Compound; Space group; System; Functional; Remark; Result; measured
InAlSe3; R32; -; PET-MAD-S 1.6 (machine-learned potential); -; "elastic constant C44 22.54 GPa; highest zone-centre vibration of the computed cell 295.4 cm⁻¹; Poisson's ratio (Hill average) 0.334; longitudinal speed of sound in a polycrystal 4.500 km/s; transverse speed of sound in a polycrystal 2.248 km/s; elastic Debye temperature 263.6 K"; -
Ca3Ag3AsP2; P-62m; -; AM05; -; bulk modulus 74 GPa; -
chalcopyrite CuInSe2; I-42d; (110) surface, 8.3 Å film; PBEsol+D3(BJ); doubtful: it includes the strain energy of another functional's geometry; surface energy 0.64 J/m²; -
half-Heusler TiFeSb; -; Zr-on-Ti substitution (Zr_Ti), 1 out of 8; PET-OMat-S (machine-learned potential); -; substitution energy -0.04 eV; -
TiSSe; P3m1; neutral interstitial Se (Se_i), 27-atom supercell, elemental reference states; r2SCAN+rVV10; doubtful: it includes the strain energy of another functional's geometry; formation energy 3.41 eV; -
(11-20)-oriented InBPSb surface; P3m1; d_slab = 3.9 Å; PBE; -; electron affinity 4.22 eV; -
V5B2Si; I4/mcm; Cl-on-B substitution (Cl_B), 25% Cl substitution; LDA (VWN); -; density of states within about 0.4 eV of the Fermi level 0.539 states/eV per atom; -
Cd2Hg3Se2Te3; Imm2; -; Stillinger-Weber (force field); -; bulk modulus 46 GPa; -
(11-20)-oriented ordered Ga0.5Al1.5O3 surface; R-3; d_slab = 9.7 Å; PBE+D3(BJ); -; ionization energy 7.39 eV; -
SnSi3H; -; 2D sheet, Cl substituted for the outermost H atoms; LDA; -; theoretical band gap 0.78 eV; -
(001)-oriented hafnium digermanide surface; Cmcm; d_slab = 7.4 Å; r2SCAN; doubtful: it includes the strain energy of another functional's geometry; surface energy 1.17 J/m²; -
Ru2NiAl3; Cmmm; (100) surface, 8.2 Å film; PBEsol; -; work function 4.84 eV; -
(11-20)-oriented CdHgZnS3 surface; P3m1; d_slab = 4.1 Å; LDA; doubtful: it includes the strain energy of another functional's geometry; surface energy 0.37 J/m²; -
(11-20)-oriented VNbN2 surface; P3m1; d_slab = 6.2 Å; PBE; -; surface energy 1.36 J/m²; -
Cd2ZnTe3; P3m1; Li-on-Zn substitution (Li_Zn), 1 out of 4; PBE; -; substitution energy -0.15 eV; -
TiNbO4; Pnc2; -; PBEsol; -; "density of states within about 0.4 eV of the Fermi level 0.514 states/eV per atom; spin polarisation near the Fermi level 48.25 %; largest spin moment on one atom 0.337 μB"; -
bismuth oxyselenide; I4/mmm; -; WC; doubtful: it includes the strain energy of another functional's geometry; formation energy -1.02 eV per atom; formation enthalpy = -438 kJ/mol (give or take 0.035, at 298 K, from decomposition pressures)
(100)-oriented FeNiB2 surface; Pmn2_1; d_slab = 6.1 Å; PBEsol; doubtful; surface energy 3.39 J/m²; -
TaSn2S3Se3; -; I-on-S substitution (I_S) (site 1 of 3) in a sheet, 1 out of 9; r2SCAN; -; density of states within about 0.4 eV of the Fermi level 0.253 states/eV per atom; -
(110)-oriented HfCd surface; P4/nmm; d_slab = 6.4 Å; PBE; -; work function 3.73 eV; -
ZrNbO4; P-4m2; neutral Nb vacancy, 24-atom cell; AM05; -; density of states within about 0.4 eV of the Fermi level 0.250 states/eV per atom; -
Li2HCl; R-3m; -; PW91; -; theoretical band gap 4.10 eV; -
Cd2AsCl; P3m1; (11-20) surface, 9.0 Å film; LDA; -; ionization energy 5.40 eV; -
ZrSnSe2Te2; Pm; 2D sheet, number of layers: 1; PBE+D3(BJ); -; cleavage energy 0.36 J/m²; -